Simulation summary

Q: What does HSE06@PBE give for the (11-20) surface of BaCO3 in R3m (8.1 Å film)?
A: The computed bandgap energy is 5.45 eV.

Task: estimate the DFT (r2SCAN) result for O<sub>3</sub>W in #63.
Answer: computed bandgap energy 1.90 eV
Measurements on O3W (P21/c) find a band gap of 2.7 eV (indirect).

Q: What does hybrid DFT (HSE06) give for ordered Ga<sub>0.2</sub>Al<sub>0.8</sub>As(100) in #82 (4.5 Å thin film) (remark: doubtful: the step to a band edge, which was taken from another method's bands, may not hold here)?
A: The computed bandgap energy is 0.55 eV.

Task: estimate the HSE06@PBE result for a sheet of Bi<sub>2</sub>S<sub>3</sub> in #166 (2 layers thick).
Answer: computed bandgap energy 1.42 eV
As measured, bulk Bi2S3 (Pnma) has a band gap of 1.3 eV (298 K).

Task: estimate the HSE06@PBE result for Hf<sub>2</sub>OS<sub>3</sub>(001) in #4 (13.1 Å thin film).
Answer: computed bandgap energy 2.50 eV

Task: estimate the hybrid DFT (HSE06) result for HfS3 in P21/m.
Answer: computed bandgap energy 1.91 eV
In the lab, it shows a band gap of 2.45 eV (monoclinic P2_1/m, single crystal, UV-VIS absorption).

Task: estimate the hybrid DFT (HSE06) result for TeZn.
Answer: computed bandgap energy 2.26 eV
Experiment gives it a band gap of 2.26 eV (298 K).

Task: estimate the HSE06@PBE result for a sheet of ordered Cd<sub>0.5</sub>Zn<sub>0.5</sub>Br<sub>2</sub> in #12 (layer count 1).
Answer: computed bandgap energy 4.46 eV

Q: What does PBE+D3 give for ordered CdSe<sub>0.25</sub>S<sub>0.75</sub> in #215?
A: The computed bandgap energy is 0.92 eV.

Task: estimate the hybrid DFT (HSE06) result for ordered Li<sub>2</sub>S<sub>0.5</sub>Se<sub>0.5</sub>(11-20) in #166 (10.4 Å thin film).
Answer: computed bandgap energy 4.06 eV

Task: estimate the DFT (PBE) result for C<sub>2</sub>HfTa(10-10) in #166 (5.6 Å thin film).
Answer: computed bandgap energy 0.00 eV

Task: estimate the PBE0@PBE result for BeS<sub>2</sub>SeZn<sub>2</sub>(010) in #44 (16.7 Å thin film).
Answer: computed bandgap energy 4.42 eV

Q: What does r²SCAN+rVV10 give for ScSbSeTe2 in R3m?
A: The computed bandgap energy is 0.57 eV.

Q: What does DFT (PBE) give for Cl<sub>4</sub>GePb in #31?
A: The computed bandgap energy is 2.83 eV.

Task: estimate the HSE06@PBE result for BaCdFSb in #129.
Answer: computed bandgap energy 0.86 eV

Task: estimate the HSE06@PBE result for baddeleyite-type HfO<sub>2</sub>(010) (7.7 Å thin film).
Answer: computed bandgap energy 3.37 eV
Experiment gives bulk HfO2 (monoclinic, P21/c) a band gap of 5.7 eV.